formula; symmetry; case; theory; remark; result; measured
YScAl4N6; Cm; C substituting for N (next to 2 Al), 5.56% C; PBE; -; "lattice parameter a 5.712 Å; length of lattice vector b 10.12 Å; unit-cell edge length c 5.104 Å; average of the 2 shortest interatomic distances from the doping site 1.989 Å; ΔV/V (per-atom volumes) 0.742 %"; -
rhombohedral MgO₃Zn₂; R3; Cu replacing Zn (site 2 of 2), 1-in-8 replacement; r2SCAN; -; "lattice parameter a 5.641 Å; unit-cell edge length c 15.45 Å; average of the 4 shortest interatomic distances from the doping site 1.981 Å; ΔV/V (per-atom volumes) -0.140 %"; -
2H-tungsten diselenide; P6₃/mmc; Bi replacing Se, 1-in-16 replacement; PBE+D3(BJ); -; "lattice parameter a 3.284 Å; unit-cell edge length c 13.04 Å; average of the 3 shortest interatomic distances from the doping site 2.868 Å; ΔV/V (per-atom volumes) 2.129 %"; -
V3B2; P4/mbm; Ta substituting for V (6-fold site), 1 in 18; r2SCAN; -; "lattice parameter a 5.734 Å; unit-cell edge length c 3.034 Å; average of the 6 shortest interatomic distances from the doping site 2.330 Å; ΔV/V (per-atom volumes) 1.788 %"; -
quaternary Heusler CoFeSiV; -; -; PBE; -; "lattice parameter a 5.650 Å; crystallographic density D_x 7.139 g/cm³; average nearest-neighbor distance 2.446 Å; separation of the closest pair of atoms 2.446 Å"; -
trigonal CMoNTa; P3m1; Sb replacing Ta (site 3 of 3), 16.7% Sb-doped; r2SCAN; -; "lattice parameter a 2.969 Å; unit-cell edge length c 17.74 Å; ΔV/V (per-atom volumes) 5.570 %"; -
monoclinic Ga₄S₃Se; Pm; -; PBEsol; -; "lattice parameter a 5.312 Å; length of lattice vector b 3.675 Å; unit-cell edge length c 9.339 Å"; -
2H-BaCoO3; P63/mmc; Sr substituting for Ba, 16.7% Sr; r2SCAN; -; "lattice parameter a 5.617 Å; unit-cell edge length c 4.702 Å; average of the 12 shortest interatomic distances from the doping site 2.852 Å; ΔV/V (per-atom volumes) -1.483 %"; -
WMoSTe3; P3m1; -; rVV10; -; "lattice parameter a 3.499 Å; unit-cell edge length c 13.78 Å"; -
Cu3Ti-type Cu₃Sn; -; Bi replacing Sn, 25% Bi-doped; r2SCAN; -; "lattice parameter a 4.281 Å; length of lattice vector b 5.524 Å; unit-cell edge length c 4.908 Å; average of the 12 shortest interatomic distances from the doping site 2.834 Å; ΔV/V (per-atom volumes) 3.136 %"; -
monoclinic FeNiSi₂; P2₁; -; PBE; -; "lattice parameter a 4.464 Å; length of lattice vector b 4.487 Å; unit-cell edge length c 4.472 Å; crystallographic density D_x 6.329 g/cm³; average nearest-neighbor distance 2.320 Å; lattice angle β of the conventional cell 90.54 deg"; -
orthorhombic NbSi₄Ti₃; Pmmm; Hf replacing Ti (site 1 of 3), ε_biaxial = +1%, strain plane (001) in the ordered-cell basis, Hf doping level 8.33%; PBEsol; -; "lattice parameter a 3.584 Å; length of lattice vector b 4.355 Å; unit-cell edge length c 7.554 Å; average of the 12 shortest interatomic distances from the doping site 2.821 Å; ΔV/V (per-atom volumes) 0.660 %"; -
monoclinic AgAu₃CuSn₃; Pm; -; PBE; -; "lattice parameter a 5.529 Å; length of lattice vector b 4.309 Å; unit-cell edge length c 7.385 Å; lattice angle β of the conventional cell 90.67 deg"; -
hexagonal NbS₂Te₂W; P6̄m2; -; r²SCAN+rVV10; -; "lattice parameter a 3.330 Å; unit-cell edge length c 13.75 Å"; -
Pb2ZnO3; P4mm; Tl substituting for Pb (site 1 of 4), 25% Tl; rev-vdW-DF2; -; "lattice parameter a 3.998 Å; unit-cell edge length c 12.70 Å; average of the 4 shortest interatomic distances from the doping site 2.466 Å; ΔV/V (per-atom volumes) -5.736 %"; -
In3Ga3Se2Te4; Cm; -; r²SCAN+D3(BJ); -; "lattice parameter a 18.30 Å; length of lattice vector b 4.085 Å; unit-cell edge length c 10.64 Å"; -
monoclinic As₂GaIn₄Sb₃; Cm; Mg replacing In (site 3 of 4), 1-in-12 replacement; PBE; -; "lattice parameter a 7.775 Å; length of lattice vector b 4.491 Å; unit-cell edge length c 18.67 Å; average of the 4 shortest interatomic distances from the doping site 2.715 Å; ΔV/V (per-atom volumes) -1.005 %"; -
L12 Pt₃V; -; W replacing vanadium, 1-in-8 replacement; PBE; -; "lattice parameter a 3.928 Å; average of the 12 shortest interatomic distances from the doping site 2.771 Å; ΔV/V (per-atom volumes) 0.670 %"; -
trigonal aluminum antimonide; P3m1; Te replacing Sb, (0001)-oriented, in-plane biaxial strain of +2.25%, 1 of 18 sites doped; LDA; -; "lattice parameter a 4.418 Å; unit-cell edge length c 6.983 Å; average of the 4 shortest interatomic distances from the doping site 2.762 Å; ΔV/V (per-atom volumes) -0.787 %"; -
rhombohedral sodium lutetium sulfide; R3̄m; Bi replacing S, 1-in-14 replacement; r2SCAN; -; "lattice parameter a 3.917 Å; unit-cell edge length c 20.22 Å; average of the 6 shortest interatomic distances from the doping site 3.010 Å; ΔV/V (per-atom volumes) 3.713 %"; -
tetragonal CuO₄Sr₂; I4/mmm; -; LDA; -; "lattice parameter a 3.795 Å; unit-cell edge length c 12.06 Å"; a = 3.795, c = 12.507 Å (oxygen content 4-δ)
Sr2NiTeO6; I4/m; La substituting for Sr, 1 in 10; r2SCAN; not the ground state; "lattice parameter a 5.567 Å; unit-cell edge length c 8.050 Å; average of the 8 shortest interatomic distances from the doping site 2.623 Å; ΔV/V (per-atom volumes) 0.851 %"; -
tetragonal FeLaSi; P4/nmm; -; PBEsol; -; "lattice parameter a 4.045 Å; unit-cell edge length c 7.025 Å; crystallographic density D_x 6.437 g/cm³; average nearest-neighbor distance 2.531 Å; average distance from Fe to its 4 nearest neighbors 2.304 Å"; a = 4.11, c = 7.16 Å (tetragonal layered 111-type, powder X-ray diffraction)
spinel zinc thiochromite; Fd3̄m; -; PBE; -; "lattice parameter a 10.03 Å; crystallographic density D_x 3.913 g/cm³; average nearest-neighbor distance 2.370 Å; average distance from Cr to its 6 nearest neighbors 2.408 Å"; a = 9.983 Å (spinel), density 4.04 g/cm³ (kalininite)
rhombohedral CdHgTe₂; R3m; -; PBE; -; "lattice parameter a 4.704 Å; unit-cell edge length c 23.02 Å"; -
Heusler Co₂SnZr; Fm3̄m; -; PBEsol; -; "lattice parameter a 6.202 Å; crystallographic density D_x 9.126 g/cm³; average nearest-neighbor distance 2.686 Å; separation of the closest pair of atoms 2.686 Å"; a = 6.246 Å (polycrystal, powder XRD), density 8.99 g/cm³ (AlCu2Mn type, X-ray density)
orthorhombic GeO₄Si; Cmmm; Sb replacing Si, doped at 1 in 4, biaxially strained by +1% in the (001) plane (tetragonal {001}); PBEsol; -; "lattice parameter a 6.145 Å; length of lattice vector b 6.202 Å; unit-cell edge length c 2.893 Å; average of the 6 shortest interatomic distances from the doping site 2.028 Å; ΔV/V (per-atom volumes) 4.611 %"; -
tetragonal Ge₂MoSi₂W; P4mm; vanadium replacing W, 1-in-4 replacement; PBEsol; -; "lattice parameter a 3.242 Å; unit-cell edge length c 8.015 Å; average of the 10 shortest interatomic distances from the doping site 2.630 Å; ΔV/V (per-atom volumes) -0.586 %"; -
hexagonal indium monotelluride; P6₃/mmc; -; PBE+D3(BJ); -; "lattice parameter a 4.313 Å; unit-cell edge length c 17.58 Å"; -
tetragonal aluminum arsenide; I4̄m2; P replacing As, (001)-oriented, in-plane biaxial strain of +1.5%, 1 of 27 sites doped; PBE; -; "lattice parameter a 4.114 Å; unit-cell edge length c 5.641 Å; average of the 4 shortest interatomic distances from the doping site 2.431 Å; ΔV/V (per-atom volumes) -0.301 %"; -
hexagonal AlC₂Cr₄Ga; P6̄m2; -; PBE; -; "lattice parameter a 2.853 Å; unit-cell edge length c 12.62 Å"; -
epsilon-Ag₃Sn; -; -; PBEsol; -; "lattice parameter a 4.766 Å; length of lattice vector b 5.966 Å; unit-cell edge length c 5.109 Å"; a = 4.78, b = 5.968, c = 5.184 Å (diffraction, on the paper's own axes)